DFT results

| Crystal | Space group | Case | Method | Atomic volume [A^3/atom] | measured |
|---|---|---|---|---|---|
| rutile germanium(IV) oxide | P42/mnm | -3% (001) biaxial strain | rigid-ion Morse (force field) | 9 | unstrained GeO2 (P42/mnm): volume = 9.26 Å³/atom (diffraction) |
| monoclinic YSc4N5 | C2/m | -3% (010) biaxial strain | PBE | 12 | - |
| hexagonal Lu2CoIn3 | P63/mmc | - | MACE-MPA-0 (machine-learned potential) | 22 | - |
| rhombohedral PbHgSeTe | R3m | - | AM05 | 28 | - |
| cubic La2CuTiS6 | Fm-3m | - | PBEsol | 20 | - |
| orthorhombic SnCdSSe | Pmm2 | - | PET-OMat-S (machine-learned potential) | 32 | - |
| monoclinic SbGaSe2Te | Cm | - | optB88-vdW | 28 | - |
| MnFe2Ni3 | Pmmm | -2.4% biaxial strain in the (100) plane | MEAM (force field) | 11 | - |